Simulation summary

According to rVV10, a two-dimensional crystal of TiS2 (P63mc) (number of layers: 5) has a cleaving energy of 0.4 J m-2.
At the r2SCAN level, Ag2Al3 (R-3m) shows a V/N of 16 Å^3/atom.
At the PET-OMAD-S+D3(BJ) (machine-learned potential) level, the neutral zinc self-interstitial (Zn_{i}) in Zn6S5Se (C222) (24-atom supercell, referenced to the pure elements) shows a formation energy E_f of 3.5 eV.
At the PBEsol level, La3GaAl3 (P-1) (remark: doubtful: the cells may differ in a second way, such as a distortion that only some of them made, so their differences needn't come from the stated change) shows a DOS near EF (about ±0.4 eV) of 0.607 states/eV per atom.
At the r2SCAN level, Fe2La2P2N(110) (C2/m) (3.5 Å thick layer) shows an average nearest-neighbor distance of 2.058 Å, a slab thickness between the outermost nuclei of 2.283 Å and a minimum atomic pair distance r_min of 1.714 Å.
At the optB88-vdW level, TaTiO4(001) (P2/c) (10.0 Å thick layer) shows a net magnetization of 0.1 Bohr magnetons per atom.
According to HSE03, Sn2AgPd (P-3m1) has a calculated VBM–CBM gap of 0.0 eV.
According to r²SCAN+SOC, PtHf6Se2 (P-62m) (remark: doubtful: it includes the strain energy of another functional's geometry) has a formation energy of -0.8 eV atom⁻¹.
At the r2SCAN level, Cd3SeTe2 (P63mc) shows a calculated widest gap in the density of states around EF of 0.764 eV and a calculated energy gap between occupied and unoccupied states of 0.764 eV.
At the LDA level, neutral antisite gold on the indium sublattice (Au_{In}) in InAu6Cr (P4/mmm) (supercell of 32 atoms) (remark: not the ground state) shows a DOS near EF (about ±0.4 eV) of 0.443 states/eV per atom, a spin polarization near the Fermi level of 3.82 %, a net spin magnetization integrated over the cell of 16.07 μB and a maximum site-projected spin moment of 3.591 μB.
According to HSE06, Mg substituting for Au in BaLaAuTe3 (Cmcm) (1 in 6) (remark: doubtful: it includes the strain energy of another functional's geometry) has a substitution energy of -0.3 eV.
According to MS1, alpha-As2Te3 has a calculated widest gap in the density of states around EF of 0.465 eV and a calculated energy gap between occupied and unoccupied states of 0.465 eV. As measured, it has a band gap of 0.43 eV.
At the HSE06+D3(BJ) level, a neutral antimony vacancy (V_{Sb}) (site 2 of 3) in Sb3Te2S (P-3m1) (48-atom supercell, referenced to the pure elements) (remark: doubtful: it includes the strain energy of another functional's geometry) shows a formation energy E_f of 1.9 eV.
At the PET-OMat-S (machine-learned potential) level, Co2PdGe2 (P4/mbm) shows a Voigt–Reuss–Hill shear modulus of 63.24 GPa, an aggregate Young's modulus Y (VRH) of 168.8 GPa, a c11 of 267.1 GPa, a c12 of 139.7 GPa, a c13 of 108.7 GPa and a c33 of 281.5 GPa.
According to HSE06, ZnCu2SiSe2Te2 (Fmm2) has a calculated widest gap in the density of states around EF of 1.015 eV and a calculated energy gap between occupied and unoccupied states of 1.015 eV.
According to r²SCAN0, chlorine on the bromine site (Cl_{Br}) (site 1 of 5) in Hf2CsBr9 (P2/c) (x_Cl = 5.56%) has a calculated widest gap in the density of states around EF of 5.272 eV and a calculated energy gap between occupied and unoccupied states of 5.272 eV.
According to r²SCAN+rVV10, a neutral nitrogen vacancy (V_{N}) (site 2 of 2) in Sc2N (R-3m) (supercell of 24 atoms, under nitrogen-rich conditions) has a formation energy E_f of 5.0 eV.
According to BEEF-vdW, ScYSe2(11-20) (R3m) (3.8 Å thick layer) has a vacuum work function of 3.9 eV.
At the HSE06 level, O substituting for S in Ca2BiS (R-3m) (1 in 7) shows a substitution energy of -1.1 eV.
At the HSE06 level, a neutral N-on-C antisite in Mn2RuC6N6 (P-31m) (30-atom cell) shows an average outward breathing displacement of the defect's nearest neighbours of -0.114 Å and a displacement d_max of the most displaced host atom of 0.381 Å.
At the HISS level, NiNb4P(101) (P4/mcc) (3.8 Å thick layer) (remark: doubtful: it includes the strain energy of another functional's geometry) shows a surface energy per unit area of 2.3 J m-2.
According to r2SCAN, a (100)-cut slab of Mo6WTa2 (film thickness ~12 Å, plane indexed on the ordered lattice, Nb replacing the outermost Mo atoms) has a DOS near EF (about ±0.2 eV) of 0.575 states/eV per atom.
At the SevenNet-0+D3(BJ) (machine-learned potential) level, In6PSb5(100) (C2) (13.6 Å thick layer) shows a surface energy per unit area of 0.5 J m-2.
At the AM05 level, magnesium on the scandium site (Mg_{Sc}) (site 2 of 2) in GaSc2YN4 (Pm) (1 in every 8 substituted) (remark: doubtful: it includes the strain energy of another functional's geometry) shows a substitution energy of 3.5 eV.